TaTiCo2 (Pmmm), P4/mmm order by r²SCAN -> lattice constant a 2.834 Å, lattice constant b 4.363 Å, lattice constant c 13.08 Å, density 10.68 g/cm³, mean distance to the nearest neighbour 2.600 Å
NiSe2 (C2/m), +3.6% biaxial strain in the (001) plane by r²SCAN -> lattice constant a 18.95 Å, lattice constant b 3.710 Å, lattice constant c 4.755 Å, density 6.456 g/cm³, mean distance to the nearest neighbour 2.428 Å, shortest distance from Ni to its first shell of neighbours 2.416 Å; vs expt.: unstrained NiSe2 (cubic, Pa-3): density = 6.795 g/cm³ (293 K, X-ray cell volume)
SnAs$_{4}$Se$_{7}$ (P-3m1) by r2SCAN+rVV10 -> lattice constant a 3.839 Å, lattice constant c 22.16 Å, density 5.702 g/cm³, mean distance to the nearest neighbour 2.703 Å, shortest distance from As to its first shell of neighbours 2.625 Å, longest distance from As to its first shell of neighbours 2.829 Å
strontium lead tin telluride (SrPb$_{2}$SnTe$_{4}$) (P4/mmm) by r²SCAN -> lattice constant a 4.621 Å, lattice constant c 13.18 Å, density 6.675 g/cm³, mean distance to the nearest neighbour 3.237 Å, shortest distance from Sn to its first shell of neighbours 3.205 Å, longest distance from Sn to its first shell of neighbours 3.268 Å
SnGe$_{4}$SiN$_{8}$ (Pm) by r²SCAN -> lattice constant a 8.098 Å, lattice constant b 3.108 Å, lattice constant c 8.148 Å, density 5.124 g/cm³, mean distance to the nearest neighbour 1.817 Å, β of the conventional cell 119.8 °
CuGe$_{4}$Se$_{3}$Te$_{2}$ (I4mm), at 3 GPa by r²SCAN -> lattice constant a 3.945 Å, lattice constant c 28.21 Å, density 6.399 g/cm³, mean distance to the nearest neighbour 2.590 Å, shortest distance from Cu to its first shell of neighbours 2.615 Å, longest distance from Cu to its first shell of neighbours 2.790 Å
Sn$_{5}$Se$_{4}$Te (Immm) by r²SCAN -> lattice constant a 4.306 Å, lattice constant b 6.110 Å, lattice constant c 21.51 Å, density 6.086 g/cm³, mean distance to the nearest neighbour 3.015 Å
GeBi$_{2}$S$_{2}$Te$_{2}$ (Pmm2) by r²SCAN -> lattice constant a 5.859 Å, lattice constant b 6.068 Å, lattice constant c 12.25 Å, density 6.177 g/cm³, mean distance to the nearest neighbour 2.650 Å, shortest distance from S to its first shell of neighbours 2.261 Å
A15 V3Au (Pm-3n) by r²SCAN -> lattice constant a 4.845 Å, density 10.22 g/cm³, mean distance to the nearest neighbour 2.494 Å, shortest distance from Au to its first shell of neighbours 2.708 Å, longest distance from Au to its first shell of neighbours 2.708 Å; vs expt.: a = 4.883 Å (A15)
Cr2AgS4 (Fd-3m), spins parallel by PBEsol -> lattice constant a 9.973 Å, density 4.554 g/cm³, mean distance to the nearest neighbour 2.367 Å
Hf$_{2}$TiSiO$_{8}$ (P2/m), at 9 GPa by r²SCAN -> lattice constant a 4.541 Å, lattice constant b 3.008 Å, lattice constant c 9.136 Å, density 7.465 g/cm³, mean distance to the nearest neighbour 1.890 Å, shortest distance from Hf to its first shell of neighbours 2.007 Å
C$_{13}$H$_{10}$N$_{4}$S$_{5}$ (C2) by r2SCAN+D3(BJ) (remark: doubtful: two programs disagree under rVV10) -> lattice constant a 21.23 Å
tin gallium sulfide (SnGa$_{4}$S$_{7}$) (Pc), +2% biaxial strain in the (001) plane by r²SCAN -> lattice constant a 7.450 Å, lattice constant b 6.538 Å, lattice constant c 12.45 Å, density 3.561 g/cm³, mean distance to the nearest neighbour 2.304 Å, shortest distance from Ga to its first shell of neighbours 2.221 Å; vs expt.: SnGa4S7 (Pc): a = 7.269, b = 6.361, c = 12.408 Å (293 K, X-ray diffraction, on the paper's own axes); unstrained SnGa4S7 (monoclinic, Pc): density = 3.757 g/cm³ (calculated from X-ray cell)
ZrNbW4Cr2N4 (I4mm), +2.4% uniaxial strain along [001] by r²SCAN -> lattice constant a 4.291 Å, lattice constant c 15.55 Å, density 12.53 g/cm³, mean distance to the nearest neighbour 2.132 Å, shortest distance from Cr to its first shell of neighbours 1.966 Å, longest distance from Cr to its first shell of neighbours 2.008 Å
Ag$_{2}$HfSO$_{6}$ (Fm-3m), at 2.5 GPa by HSE06 -> lattice constant a 7.429 Å, density 8.461 g/cm³, mean distance to the nearest neighbour 1.891 Å, shortest distance from Hf to its first shell of neighbours 2.060 Å, longest distance from Hf to its first shell of neighbours 2.060 Å, change in volume -1.081 %
In$_{5}$AlAs$_{2}$P$_{4}$ (P1), -0.5% biaxial strain in the (010) plane by HSE06 -> lattice constant a 7.159 Å, lattice constant b 7.194 Å, lattice constant c 7.954 Å, density 4.764 g/cm³, mean distance to the nearest neighbour 2.484 Å, shortest distance from As to its first shell of neighbours 2.469 Å